Simulation summary

Formula; Space group; Theory; Mean atomic volume [A^3/atom]; measured
purple plague (Al₂Au); Fm3̄m; WC; 18.4; volume = 18.00 Å³/atom (diffraction)